DFT results

We ran optB88-vdW on neutral antisite Ga on the Se sublattice (Ga$_\text{Se}$) (site 3 of 4) in trigonal InGa$_{3}$Se$_{4}$ (P3m1) (32-atom supercell) (remark: doubtful: the moment doesn't fit the electron count, so bands are partly filled on this k-mesh) and found that its net spin magnetization integrated over the cell is 0.779 μ_B and its highest spin moment of any atom is 0.146 μ_B.

When a Zn dopant on a Ge site (Zn$_\text{Ge}$) in hexagonal TaGe$_{2}$ (P6$_{2}$22) (16.7% Zn doping) is calculated with GGA-PBEsol, the mean density of states in a window of roughly ±0.4 eV centred on E$_{F}$ is 0.302 states/eV per atom.

When the (001) surface plane of rock-salt NbC (Fm$\bar{3}$m) (slab thickness = 13.3 Å) is calculated with GGA-PBE, the WF is 3.7 eV. Experimentally, NbC (Fm-3m) has a work function of 3.8 eV.

When the (110) surface of ScNbSi4 (F222) (6.4 Å film) is calculated with GGA-PBE (remark: doubtful: it includes the strain energy of another functional's geometry), the surface energy is 2.0 J m-2.

We ran LDA on the (100) surface plane of orthorhombic Fe$_{3}$Co (Pmma) (slab thickness = 7.9 Å) (remark: doubtful: it includes the strain energy of another functional's geometry) and found that its surface energy is 3.3 J m-2.

We ran LAK on a neutral Al-site vacancy (V$_\text{Al}$) (14-fold site) in tetragonal IrCo$_{2}$Ni$_{3}$Al$_{6}$ (I4/mmm) (24-atom supercell) and found that its mean density of states in a window of roughly ±0.4 eV centred on E$_{F}$ is 0.316 states/eV per atom and its spin polarisation in the vicinity of the Fermi level is 2.24 %.

When monoclinic Ti$_{3}$Zr$_{3}$N$_{4}$ (Cm) is calculated with LAK (remark: doubtful: it includes the strain energy of another functional's geometry), the formation enthalpy is -1.4 eV atom⁻¹.

We ran GGA-PBE on orthorhombic HfWO$_{5}$ (Pmma) and found that its lattice parameter a is 7.450 Å, its cell parameter along the b axis is 3.853 Å and its length of lattice vector c is 6.302 Å.

We ran GGA-PBE on the (100) surface plane of polar orthorhombic ZrO$_{2}$ (slab thickness = 7.9 Å) and found that its VBM depth below vacuum is 7.4 eV.

When monoclinic SnPb$_{2}$Si$_{3}$Ge$_{6}$ (Cm) is calculated with LDA, the average volume per atom is 24 Å^3/atom.

We ran TPSS on cubic Li$_{3}$NbTe$_{4}$ (P$\bar{4}$3m) and found that its hole effective mass (harmonic mean over directions) is 1.248 m_0.

We ran LDA on an Ir dopant on a Ni site (Ir$_\text{Ni}$) in rhombohedral CoNiSi$_{4}$ (R$\bar{3}$m) (1 out of 4) and found that its mean density of states in a window of roughly ±0.4 eV centred on E$_{F}$ is 0.233 states/eV per atom.

When a Si dopant on a Ga site (Si$_\text{Ga}$) in trigonal In$_{3}$GaSe$_{3}$S (P3m1) (1 out of 4) is calculated with PBE+D3(BJ), the lattice parameter a is 3.935 Å, the length of lattice vector c is 16.15 Å, the average distance from the dopant site to its 4 nearest neighbors is 2.452 Å and the ΔV/V (per-atom volumes) is 0.027 %.

When a Mg dopant on a Cu site (Mg$_\text{Cu}$) in stannite CuZn$_{2}$GaSe$_{4}$ (I$\bar{4}$2m) (1 out of 4) is calculated with PBE+D3, the calculated width of the largest electronic gap close to E$_{F}$ is 0.562 eV and the calculated E$_{LUMO}$ − E$_{HOMO}$ is 0.000 eV.

We ran GGA-PBEsol on a neutral F-site vacancy (V$_\text{F}$) in rhombohedral RbAsF$_{6}$ (R$\bar{3}$) (24-atom supercell) and found that its net spin magnetization integrated over the cell is 1 μ_B and its highest spin moment of any atom is 0.123 μ_B.

When the (0001) surface plane of hcp Ru (P6$_{3}$/mmc) (slab thickness = 12.9 Å) is calculated with GGA-PBEsol, the WF is 5.3 eV. In the lab, it shows a work function of 5.4 eV (hcp, single crystal, (0001) face).

We ran LDA on an isolated sheet of monoclinic HfSn$_{2}$Se$_{6}$ (C2/m) (1-layer) and found that its conduction band minimum below the vacuum level is 5.9 eV.

We ran GGA-PBE on the (010) surface plane of orthorhombic BaSrBi (Imm2) (slab thickness = 5.3 Å) and found that its WF is 2.1 eV.

We ran r²SCAN on a Sc dopant on a vanadium site (Sc$_\text{V}$) in rock-salt VC (Fm$\bar{3}$m) (1 out of 16) (remark: doubtful) and found that its substitution energy is 0.2 eV.

When a neutral Al-site vacancy (V$_\text{Al}$) in cobalt blue (CoAl$_{2}$O$_{4}$) (28-atom cell, μ$_{i}$ = μ$_{i}$(pure element)) is calculated with GGA-PBE (remark: doubtful: it includes the strain energy of another functional's geometry), the E$_{form}$ is 7.2 eV.

We ran r²SCAN on a Hf dopant on an Y site (Hf$_\text{Y}$) in orthorhombic YAuGe (Cmc2$_{1}$) (1 out of 8) and found that its lattice parameter a is 4.425 Å, its cell parameter along the b axis is 7.650 Å, its length of lattice vector c is 7.294 Å, its average distance from the dopant site to its 14 nearest neighbors is 3.181 Å and its ΔV/V (per-atom volumes) is -1.692 %.

We ran r2SCAN+D3(BJ)-ATM on a neutral H interstitial in Ba2BiTaO6 (Pm) (30-atom cell) (remark: doubtful: the moment doesn't fit the electron count, so bands are partly filled on this k-mesh) and found that its calculated width of the largest electronic gap close to E$_{F}$ is 1.988 eV and its calculated E$_{LUMO}$ − E$_{HOMO}$ is 0.000 eV. Experiment gives Ba2BiTaO6 (R-3) a band gap of 3.2 eV (film, 40 nm, optical absorption).

When the (001) surface of Zn2As3I (C2/c) (11.6 Å film) is calculated with GGA-PBE, the surface energy is 0.6 J m-2.

When the (010) surface plane of monoclinic Ge$_{2}$SiN$_{4}$ (P2$_{1}$/m) (slab thickness = 4.5 Å) is calculated with GGA-PBEsol, the calculated min. direct gap is 0.633 eV.

When the (10$\bar{1}$0) surface plane of rhombohedral CrTaC$_{2}$ (R$\bar{3}$m) (slab thickness = 5.3 Å) is calculated with GGA-PBE, the WF is 4.4 eV.

We ran GGA-PBEsol on an isolated sheet of HfSnSe$_{3}$S and found that its WF is 6.1 eV.

When rock-salt SrO (Fm-3m) is calculated with GGA-PBE, the formation enthalpy is -2.7 eV atom⁻¹. In experiments on it, the formation enthalpy is -592 kJ/mol (NaCl type, 298 K).

We ran GGA-PBEsol on the (11-20) surface of NiAs-type ZrTe (P63/mmc) (3.7 Å film) and found that its average nearest-neighbor distance is 2.906 Å, its extent of the slab's atomic coordinates along the surface normal is 2.846 Å and its shortest nearest-neighbor distance is 2.906 Å.

We ran SevenNet-l3i5 (machine-learned potential) on a neutral Ga-on-Nb antisite in GaNbC2 (P63mc) (32-atom cell, from the pure elements) and found that its E$_{form}$ is 1.8 eV.

We ran r²SCAN on the (11$\bar{2}$0) surface plane of trigonal SbPbAsO$_{6}$ (P312) (slab thickness = 10.4 Å) and found that its conduction band minimum below the vacuum level is 4.4 eV.

We ran GGA-PBE on monoclinic SnPbSi$_{4}$C$_{3}$Ge$_{3}$ (Cm) (remark: doubtful: it includes the strain energy of another functional's geometry) and found that its formation enthalpy is 0.6 eV atom⁻¹.

When a neutral As-site vacancy (V$_\text{As}$) (next to 2 Al and 2 Ga) in orthorhombic GaAl$_{2}$As$_{3}$ (Imm2) (30-atom cell, μ$_{i}$ = μ$_{i}$(pure element)) is calculated with PBE+D3(BJ) (remark: doubtful: it includes the strain energy of another functional's geometry), the E$_{form}$ is 3.8 eV.